Simulation summary

* perovskite-type HoRh3B: r2SCAN volume 14.4 Å³/atom [experiment: volume 14.40 Å³/atom (diffraction)]
* Hf2GeN4 [Fddd, orthorhombic]: r2SCAN volume 12.2 Å³/atom
* Li6Mn2ON2S [R3m]: r2SCAN volume 10.8 Å³/atom
* Nb3Pd4C3 [P3, trigonal]: r2SCAN volume 12.9 Å³/atom
* Sr2Fe3O6Te [I4/mmm, tetragonal]: HSE06 volume 19.9 Å³/atom
* TbInSb2 [P3m1]: r2SCAN+rVV10 volume 32.8 Å³/atom
* SrW2O7 [P-1, triclinic]: r2SCAN volume 14.5 Å³/atom
* CuCo2Se3 [C2/m, monoclinic]: r2SCAN+rVV10 volume 17.6 Å³/atom
* Sr4Nd4N2H7F7 [F-43m, cubic]: r2SCAN volume 15.4 Å³/atom
* Sc3Co3Sn2Ge [P-62m, hexagonal]: r2SCAN volume 17.5 Å³/atom
* rhodium sesquisulfide [R-3c, rhombohedral]: r2SCAN+rVV10 volume 16.2 Å³/atom [experiment: Rh2S3 (Pbcn): volume 15.54 Å³/atom (diffraction)]
* Ag5Co3F14 [R-3m, rhombohedral]: r2SCAN volume 13.5 Å³/atom